Calculated properties

Task: estimate the revTPSS result for Cl$_9$In$_5$ in R$\bar{3}$c, #167.
Answer: mean electron mass 0.55 electron masses

Task: estimate the PBEsol result for cotunnite (lead dichloride) (remark: doubtful: the k-points may have missed a band edge, or a crossing of bands).
Answer: mean electron mass 0.74 electron masses

Q: What does PBEsol give for Pb2ZrHfO6 in Pmm2?
A: The mean electron mass is 0.32 electron masses.

Q: What does PBE+D3(BJ) give for MoSeTe in P$\bar{6}$m2, #187 (remark: doubtful)?
A: The mean electron mass is 0.71 electron masses.

Task: estimate the PBEsol+D3 result for SnSi6C7 in R3m (-2.25% uniaxial strain along [0001]).
Answer: mean electron mass 0.39 electron masses

Task: estimate the LDA result for CaClF in P4/nmm, #129 (+1.5% biaxial strain in the (001) plane, other dimensions held).
Answer: mean electron mass 0.61 electron masses

Task: estimate the PBEsol result for a sheet of ordered Ge$_{0.5}$Sn$_{0.5}$SSe (+2.4% biaxial strain in its plane).
Answer: mean electron mass 0.33 electron masses

Q: What does GLLB-SC give for Hf2TiGeO8 in P2 (remark: doubtful)?
A: The mean electron mass is 1.71 electron masses.

Task: estimate the MS2 result for a sheet of GaS (gallium(II) sulfide).
Answer: mean electron mass 0.56 electron masses

Q: What does PBEsol give for AlGe$_2$O$_6$Ta in Fm$\bar{3}$m, #225 (at 2.5 GPa)?
A: The mean electron mass is 0.27 electron masses.

Q: What does PBE give for Rb3CsCl3I in Pm-3m (-2% uniaxial strain along [110])?
A: The mean electron mass is 0.41 electron masses.

Q: What does r²SCAN give for defect chalcopyrite zinc indium telluride?
A: The mean electron mass is 0.14 electron masses.

Q: What does PBEsol give for KNaO$_3$Ti in C2/c, #15 (remark: doubtful)?
A: The mean electron mass is 3.36 electron masses.

Q: What does PBEsol give for AgCLiSe$_3$ in Cc, #9?
A: The mean electron mass is 1.82 electron masses.

Q: What does PBEsol give for cubic strontium titanium oxide (+1% uniaxial strain along [110])?
A: The mean electron mass is 0.54 electron masses.
Experiment gives SrTiO3 (Pm-3m) an electron mass of 1.5 mₑ (a cyclotron mass, at a low temperature, by quantum oscillations, on electron-doped single crystals).

Q: What does PBE give for InO$_8$Si$_2$Ta in I$\bar{4}$m2, #119?
A: The mean electron mass is 1.48 electron masses.

Task: estimate the TASK result for GeSc$_2$Se$_2$Te$_2$ in I$\bar{4}$m2, #119 (-3.6% biaxial strain in the (001) plane, other dimensions held).
Answer: mean electron mass 0.43 electron masses

Q: What does PBE+D3(BJ) give for Cs2NaAlCl6 in Fm-3m (-1% biaxial strain in the (001) plane)?
A: The mean electron mass is 0.44 electron masses.

Q: What does PBE+D3(BJ) give for ordered WS$_{1.5}$Se$_{0.5}$ in R3m, #160?
A: The mean electron mass is 0.53 electron masses.

Q: What does PBE give for ordered In$_{0.25}$Ga$_{0.25}$Al$_{0.5}$N in Pm, #6 (+2% biaxial strain in the (001) plane)?
A: The mean electron mass is 0.19 electron masses.

Task: estimate the PBEsol result for 2H-silicon carbide in P6$_3$mc, #186 (+2.4% biaxial strain in the (10-10) plane).
Answer: mean electron mass 0.36 electron masses
As measured, unstrained SiC (phase not stated) has an electron mass of 0.6 m_e.

Task: estimate the PBEsol result for SrCaH4 in Pmn21.
Answer: mean electron mass 0.89 electron masses

Q: What does PBEsol give for AlGa$_2$LuO$_6$ in R3, #146 (on the lattice of ScGa2AlO6)?
A: The mean electron mass is 0.34 electron masses.

Task: estimate the PBE result for ordered Na$_{0.5}$Li$_{0.5}$Ta$_{0.5}$Nb$_{0.5}$O$_3$ in R3, #146 (remark: doubtful).
Answer: mean electron mass 3.01 electron masses

Task: estimate the PBEsol result for ScGaN2 in R-3m (-1.5% uniaxial strain along [0001]).
Answer: mean electron mass 0.50 electron masses

Task: estimate the rVV10 result for MgPbSeTe in R3m, #160.
Answer: mean electron mass 0.30 electron masses

Task: estimate the r²SCAN result for AlLa$_2$O$_6$Sc in I4/m, #87 (+1.6% biaxial strain in the (001) plane, other dimensions held).
Answer: mean electron mass 0.71 electron masses

Q: What does GLLB-SC give for a sheet of Ge2SeTe (+6% biaxial strain in its plane)?
A: The mean electron mass is 0.31 electron masses.

Q: What does optB88-vdW give for HgBr (mercury(I) bromide) in I4/mmm, #139 (+0.8% uniaxial strain along [100])?
A: The mean electron mass is 0.34 electron masses.

Task: estimate the r²SCAN result for GeI$_3$Na in Pm$\bar{3}$m, #221.
Answer: mean electron mass 0.07 electron masses

Task: estimate the PW91 result for AlAs$_3$Ga$_2$ in P3m1, #156 (+2.4% biaxial strain in the (0001) plane).
Answer: mean electron mass 0.05 electron masses

Task: estimate the rev-vdW-DF2 result for ordered GaTe$_{0.25}$Se$_{0.5}$S$_{0.25}$ in Cm, #8 (+1.2% biaxial strain in the (001) plane).
Answer: mean electron mass 0.18 electron masses